First-principles data

formula	space group	system	experiment	functional	result
N3Ti2Y	Immm, orthorhombic	-	-	r2SCAN	mean atomic volume 11.1 Å³/atom
(10-11)-oriented P2SrZn2 surface	P-3m1, trigonal	-	P2SrZn2 (P-3m1): ionisation energy = 5 eV (powder, photoelectron yield spectroscopy)	r2SCAN	ionization potential 3.74 eV
GeF2 (germanium difluoride)	P2_12_12_1, orthorhombic	interstitial hydrogen atom (H_i)	-	the study of a defect (r²SCAN+rVV10, against HSE06's band edges)	defect formation energy E_f (EF at midgap, most favorable chemical potentials) 1.79 eV
GeMg2N4Si	I-42m, tetragonal	-	-	HSE06	mean atomic volume 11.0 Å³/atom